Calculations on Pd$_{5}$Ni$_{4}$W$_{3}$ [No. 47] with r2SCAN yield a calculated band gap of 0.00 eV.

With r2SCAN, we obtain for MnAl35ON35 [P3m1] a calculated band gap of 2.85 eV.

With HSE06, we obtain for Zn$_{3}$CdS$_{4}$ [No. 121] a calculated band gap of 2.99 eV. Measurements on Cd0.25Zn0.75S (alloy, P63mc) find a band gap of 3.2 eV (film, optical absorption).

Calculations on AgAsO$_{3}$ [No. 227] with HSE06 yield a calculated band gap of 1.10 eV.

With HSE06, we obtain for GaO(NH2) [Pmm2] a calculated band gap of 4.28 eV.

Calculations on Ba$_{3}$Si$_{4}$Se [No. 161] with HSE06 yield a calculated band gap of 1.78 eV.

Calculations on MoSn$_{7}$Cd$_{8}$Cu$_{16}$Te$_{24}$Se$_{7}$Br [No. 8] with r2SCAN+rVV10 yield a calculated band gap of 0.00 eV.

With r2SCANh, we obtain for Ba2MgGe2 [P4/mbm] a calculated band gap of 0.00 eV.

Calculations on NaTa12Nb4W5TeSe [P4mm] with r2SCAN yield a calculated band gap of 0.00 eV.

Calculations on Zn2Mo3O8 [P63mc] with HSE06 yield a calculated band gap of 2.99 eV. Measurements on it find a band gap of 1.75 eV (polar hexagonal A2Mo3O8 (kamiokite type), single crystal, optical transmittance).

With r2SCAN, we obtain for Na2LiAl13Te20 [P1] a calculated band gap of 1.61 eV.

With DD-RSH-CAM with spin-orbit coupling, we obtain for Ta$_{2}$Th$_{2}$O$_{9}$ [No. 20] a calculated band gap of 5.77 eV.

With HSE06, we obtain for Ge$_{26}$Te$_{3}$Se [No. 6] a calculated band gap of 0.09 eV.

With r2SCAN, we obtain for PdTlSi [P213] a calculated band gap of 0.00 eV.

Calculations on GaSi$_{4}$H$_{3}$Se [No. 11] with HSE06 yield a calculated band gap of 2.47 eV.

Calculations on BCN [Cc] with HSE06 yield a calculated band gap of 1.86 eV.

With r2SCAN, we obtain for Zn$_{2}$CdLuAs$_{3}$ [No. 164] a calculated band gap of 0.00 eV.

Calculations on VCu$_{2}$CsS$_{4}$ [No. 40] with an optimally tuned hybrid with spin-orbit coupling yield a calculated band gap of 2.51 eV.

Calculations on V$_{3}$HfOF$_{17}$ [No. 7] with r2SCAN+U+rVV10 yield a calculated band gap of 2.27 eV.

With HSE06, we obtain for Zn4O3S [I-42m] a calculated band gap of 2.35 eV.

Calculations on TiSi17N24 [Pm] with r2SCAN yield a calculated band gap of 2.93 eV.

With HSE06, we obtain for Ca3Cu4WO8 [C2/m] a calculated band gap of 2.43 eV.

With r2SCAN, we obtain for Al$_{6}$Dy$_{5}$LaO$_{18}$ [No. 26] (remark: 4f levels left out) a calculated band gap of 5.51 eV.

Calculations on Co$_{2}$Si$_{3}$Te$_{3}$ [No. 148] with HSE06 yield a calculated band gap of 1.24 eV.